Simulation summary

| crystal | symmetry | system | experimental value | functional | formation energy from the elements [eV atom⁻¹] |
|---|---|---|---|---|---|
| Na2CdPb | F-43m | - | - | r2SCAN | -0.23 |
| Cs2Sn2S5 | C2/c | - | - | r2SCAN+rVV10 | -0.94 |
| SmCd2 | P6/mmm | - | - | r2SCAN | -0.40 |
| Li2Sr3Hf8N12 | R-3m | - | - | r2SCAN | -1.66 |
| NaPaO3 | R-3 | - | - | r2SCAN | -3.24 |
| ZnNiO2 | Fd-3m | - | - | r2SCAN+U | -1.41 |
| Y3PbC | Pm-3m | - | - | r2SCAN | -0.71 |
| TiH4As2O9 | I4 | - | - | r2SCAN | -1.55 |
| gamma-SnF2 | P41212 | - | SnF2 (C2/c): formation enthalpy -672.1 kJ/mol (at 298 K, by solution calorimetry) | rev-vdW-DF2 | -2.36 |
| CrVO4-type InPO4 | - | - | - | optB86b-vdW | -2.12 |
| defect chalcopyrite CdAl2Se4 | I-4 | - | - | rev-vdW-DF2 | -0.82 |
| K2Ta2WO9 | Cm | no spin | - | r2SCAN | -2.74 |